Computed values

| crystal | space group | case | functional | remark | mean atomic volume [Å³ per atom] | observed |
|---|---|---|---|---|---|---|
| ZnSnSb2 | I-42d | +1.2% biaxial strain in the (001) plane | DFT-PBEsol | - | 31.4 | - |
| WC-type molybdenum phosphide | - | -2.4% biaxial strain in the (0001) plane | DFT (LDA) | - | 13.5 | unstrained MoP (P-6m2): volume 14.35 Å³/atom (diffraction) |
| half-Heusler SnAuSc | F-43m, No. 216 | - | DFT (r2SCAN) | - | 22.6 | volume 22.04 Å³/atom (diffraction) |
| Zr2HfSiO8 | Amm2, No. 38 | - | DFT (r2SCAN) | - | 10.8 | - |
| ZrHf2Se6 | Immm, No. 71 | - | MACE-MPA-0 (machine-learned potential) | doubtful: it relaxed to a cell whose proportions differ from the given one's by over 8% | 23.1 | - |
| collinsite (MgCa2H4P2O10) | - | -2% biaxial strain in the (001) plane | DFT-PBEsol | - | 9.4 | unstrained MgCa2H4P2O10 (P-1): volume 9.77 Å³/atom (diffraction) |
| Al3PAsSb | Cm, No. 8 | - | DFT-PBE | - | 24.5 | - |
| Fe | I4/mmm | - | r2SCAN+rVV10 | - | 11.2 | Fe (Im-3m): volume 11.78 Å³/atom (298 K, diffraction) |
| pyrochlore silver tantalate | Fd-3m, No. 227 | -2.4% biaxial strain in the (110) plane | DFT-PBE | - | 14.2 | unstrained AgTaO3 (R3c): volume 12.10 Å³/atom (diffraction) |
| MnFe | Pm-3m | - | DFT (LDA) | - | 10.3 | - |
| zinc-blende Si0.5Ge0.5 | - | at 4 GPa | DFT (LDA) | - | 19.9 | - |
| PdNi | R-3m, No. 166 | - | DFT (r2SCAN) | - | 13.2 | - |
| Cu | Fm-3m | - | DFT-PBEsol | - | 11.3 | volume 11.81 Å³/atom (diffraction) |
| Ni2IrCoGe4 | Pm, No. 6 | - | MACE-MPA-0 (machine-learned potential) | - | 14.2 | - |
| W3V2Ta | Cmmm, No. 65 | +1.5% uniaxial strain along [100] | DFT (LDA) | - | 14.9 | - |
| TiSiN2O | Cc, No. 9 | +1% uniaxial strain along [001] | SevenNet-0 (machine-learned potential) | - | 14.6 | - |